DFT results

1. CsKTe [R-3m]: MACE-MPA-0 (machine-learned potential) volume 52.3 Å³ per atom
2. ordered GeS0.5Se1.5 [Pm]: LDA (remark: doubtful: it includes the strain energy of another functional's geometry) formation energy -0.19 eV per atom
3. ordered Ga0.6Al0.4As0.2Sb0.8 [R3m], [0001] axis strained uniaxially by -1.6%: r2SCAN mean transverse strain 0.336 %
4. ordered CdS0.2Se0.6Te0.2 [I4mm]: rVV10 theoretical band gap 0.00 eV
5. Na2InScS4 [P-3m1]: HSE06 elastic constant C13 22.86 GPa, elastic constant C33 95.57 GPa, elastic constant C44 15.23 GPa, Poisson's ratio (Hill average) 0.283, longitudinal speed of sound in a polycrystal 5.209 km/s, transverse speed of sound in a polycrystal 2.867 km/s
6. Ir3Ge [I4/mcm]: SevenNet-0 (machine-learned potential) shear modulus (Hill average) 50.71 GPa, Young's modulus (Hill average) 143.5 GPa, elastic constant C11 367.0 GPa, elastic constant C12 234.3 GPa, elastic constant C13 243.5 GPa, elastic constant C33 355.2 GPa
7. Si2S3O [C2], +1% (010) biaxial strain: r2SCAN lowest optical phonon at the zone centre (negative if imaginary) 105.3 cm⁻¹
8. Mn2B [I4/mcm], +2% (100) biaxial strain: HSE06 (remark: without LO-TO splitting) highest zone-center phonon frequency 623 cm⁻¹
9. Sc2RuZn2 [I4/mmm]: PET-OMat-S (machine-learned potential) volume 17.2 Å³ per atom
10. MnCuZn6 [P4/mmm], (001)-plane biaxial strain: +2%, cell clamped out of plane: r2SCAN mean distance to the nearest neighbour 2.637 Å, shortest distance from Zn to its first shell of neighbours 2.619 Å, longest distance from Zn to its first shell of neighbours 2.857 Å
11. ordered Mg0.75Zn0.25O [Pm-3m], +1% (001) biaxial strain: N12 theoretical smallest direct gap 3.708 eV
12. SrPdGe3 [I4mm]: LDA density of states within about 0.2 eV of the Fermi level 0.354 states/eV per atom
13. Fr2ZnH4 [I4/mmm]: PBEsol elastic Debye temperature 174.4 K
14. MgPbSn2Te4 [P2/m]: PBEsol (remark: without LO-TO splitting) highest zone-center phonon frequency 166 cm⁻¹
15. Zn3Al [P-6m2]: PBEsol theoretical band gap 0.00 eV
16. ordered In0.5Ga0.5S0.25Te0.75 [P3m1]: rVV10 (remark: without LO-TO splitting) highest zone-center phonon frequency 263 cm⁻¹
17. Mg3SiO [Pm-3m]: MACE-MPA-0 (machine-learned potential) (remark: without LO-TO splitting) highest zone-center phonon frequency 375 cm⁻¹
18. Al2WO6 [P-31m], -2.4% biaxial strain in the (0001) plane: r2SCAN strain normal to the (0001) plane 1.851 %
19. AsSeI [P2_1/m]: LDA (remark: without LO-TO splitting) highest zone-center phonon frequency 246 cm⁻¹
20. CaIn2O4 [Cmcm]: r²SCAN+D3(BJ)-ATM volume 12.6 Å³ per atom
21. MoPt2Se4Te2 [C2/m]: HSE06 net magnetic moment 0.28 μB per atom
22. MgVO3 [Cmcm], [001] axis strained uniaxially by -1%: PBEsol volume 13.8 Å³ per atom [measured: unstrained MgVO3 (Cmmm): volume = 13.88 Å³/atom (diffraction)]
23. CdHg3SSeTe2 [Amm2]: PBEsol shear modulus (Hill average) 13.10 GPa, Young's modulus (Hill average) 35.99 GPa, highest zone-centre vibration of the computed cell 226.8 cm⁻¹, energy of mixing from Hg4SSeTe2 and Cd4SSeTe2 in the Amm2 structure -1.867 meV/atom, Poisson's ratio (Hill average) 0.374, longitudinal speed of sound in a polycrystal 2.974 km/s
24. ZrSSe [P3m1], +3% biaxial strain in the (0001) plane, other dimensions held: HSE06+D3(BJ) theoretical smallest direct gap 2.002 eV
25. calcite CaCO3 [R-3c]: r2SCAN (remark: without LO-TO splitting) highest zone-center phonon frequency 1444 cm⁻¹ [measured: CaCO3 (calcite, R-3c): highest zone-centre phonon = 1440 cm⁻¹ (powder, film, micro-Raman)]
26. MgZnO2 [C2/m], -2% uniaxial strain along [010]: rigid-ion Morse (force field) volume 9.2 Å³ per atom
27. Mg3HgS4 [P-43m]: HSE06 theoretical smallest direct gap 2.880 eV
28. Ta5V3W2Ru2 [I4mm]: r2SCAN density of states within about 0.4 eV of the Fermi level 0.624 states/eV per atom, highest zone-centre vibration of the computed cell 284.9 cm⁻¹, energy of mixing from Ta4WRu and V4WRu in the P4/mmm structure 45.37 meV/atom
29. La2PtAl3 [R-3m]: HSEsol lowest optical phonon at the zone centre (negative if imaginary) 84.19 cm⁻¹
30. Pb3GeSe8 [P2/m]: LDA (remark: doubtful: it includes the strain energy of another functional's geometry) formation energy -0.07 eV per atom
31. ordered Sn0.2Si0.8 [R-3m], lattice parameters set to GeSi4 values: HSE06 (remark: doubtful) theoretical band gap 0.28 eV
32. BaZnSn [P6_3/mmc]: PBEsol resistivity times mean free path, ρλ (along c) 136.4 10⁻¹⁶ Ω m²